DFT results

Crystal  Symmetry  Case  Theory  Remark  Result  experiment
Sc2Al6AsP3  No. 38  -  TM  -  near-Fermi-level density of states (DOS, window half-width ≈ 0.4 eV) 0.312 states/eV per atom  -
MnCo6Ga6  No. 71  -  PET-OMat-S (machine-learned potential)  -  isotropic shear modulus μ (Hill approximation) 48.34 GPa; E_Hill 127.2 GPa; Hill-averaged Poisson ratio 0.316; longitudinal wave velocity of the polycrystalline aggregate 4.724 km/s; polycrystalline shear wave velocity 2.449 km/s; Debye temperature from elastic constants 346.2 K  -
Sc2CdS4  Fd-3m  -  r2SCAN  -  ΔE_f -1.8 eV/atom  -
In2PSb  P-4m2  at 1.5 GPa  PBEsol  doubtful  near-Fermi-level density of states (DOS, window half-width ≈ 0.2 eV) 0.384 states/eV per atom  -
BaNbSbO6  No. 149  -  HSE06  -  calculated band gap 4.1 eV  -
LiNbIrTl  No. 216  using the LiNbIrAl cell parameters  PET-OMAD-S (machine-learned potential)  -  bulk elastic modulus 256 GPa  -
Co2RhNi2Al5  P4mm  -  SevenNet-l3i5 (machine-learned potential)  without LO-TO splitting  top zone-centre optical mode 351 cm-1  -
WZrSTe3  P3m1  -  HSE06  -  calculated band gap 0.0 eV  -
Mg2AgF5  Cmcm  -1% biaxial strain in the (001) plane  HISS+SOC  -  calculated band gap 5.3 eV  -
Cu7Sn3  No. 12  uniaxially strained by +3% along [001]  LDA  -  calculated band gap 0.0 eV  -
Mn3Co2PtNi2  No. 42  -  r2SCAN  doubtful: it relaxed to a cell whose proportions differ from the given one's by over 8%  volume 13 Å3/atom  -
Fe2Mn  No. 71  -  PBEsol  not the ground state; doubtful  ΔE_f 0.0 eV/atom  -
Sc3Ni4Zn2  No. 12  -  MACE-MPA-0 (machine-learned potential)  -  ΔE_f -0.4 eV/atom  -
Sn2BiInSe2S3  No. 8  -  HSE06  -  E_onset (α = 10 μm⁻¹) 1.032 eV; reflectivity at 589 nm 51.12 %; RI at 589 nm 4.447; extinction coefficient at 589 nm 2.593; RI at 193 nm 1.173; extinction coefficient at 193 nm 1.784  -
trirutile Ta2VO6  -  -  HSE06  not the ground state  volume 12 Å3/atom  volume 11.05 Å³/atom (diffraction)
EuRh2  Fd-3m  -3.6% biaxial strain in the (001) plane, other dimensions held  WC  -  calculated band gap 0.0 eV  -